r2SCAN with spin-orbit coupling gives hexagonal CsRbSn2Bi2 [P-6m2] an E_inv (r2SCAN, negative for inverted bands) of -0.58 eV.
a calculation of effective masses (r2SCAN on HSE06's structure, without spin-orbit coupling) predicts that Ba2HfSnO6 [I4/mmm] has a minimum eigenvalue of the hole effective-mass tensor of 1.70 m₀, a hole effective mass in the heaviest direction of 2.22 m₀, a separation ΔE between the top valence band and the next lower band at the hole band edge of 0.00 eV, a minimum energy separation to the next conduction band for states near the CBM of 0.71 eV, a smallest separation ΔE_min to the next band for near-edge hole states of 0.00 eV and an abs(E_c↑ − E_c↓) of 0.00 eV.
r2SCAN gives TiNiBe2 [Fm-3m] a formation enthalpy of -0.29 eV/atom.
r2SCAN+D4 gives tetragonal HfSbTe [P4/nmm] a formation enthalpy of -0.54 eV/atom.
PBEsol predicts that trigonal KPd3Bi4 [P-3m1] has a mean atomic volume of 26.5 Å^3/atom.
r2SCAN predicts that hexagonal BaPt2Zn3In6 [P6/mmm] has a mean atomic volume of 22.4 Å^3/atom.
isotropic Eliashberg theory in PBEsol gives orthorhombic Ra3SrBi2 [Immm] a superconducting T_c within the isotropic approximation to Eliashberg theory of 0.3 K.
r2SCAN+rVV10 gives SnGeCl4 [Amm2] a magnetic moment per atom of 0.00 μB/atom.
r2SCAN gives monoclinic B4P4N4Se3 [C2/m] a formation enthalpy of -0.76 eV/atom.
r2SCAN predicts that cubic LiLa2Ga [Fm-3m] has a formation enthalpy of -0.34 eV/atom.
When Bi4Te3 (R-3m) is measured, the volume is 34.22 Å³/atom (diffraction). r2SCAN+D4 predicts that pilsenite (Bi4Te3) [R-3m] has a mean atomic volume of 35.0 Å^3/atom.
r2SCAN+rVV10 predicts that cubic CuInI4 [P-43m] has a mass density of 4.86 g/cc, an E_compound − E_competing phases of 196 meV atom⁻¹, a cohesive energy E_c of 2.38 eV/atom and a density of states at the Fermi level of 0.04 per eV per atom.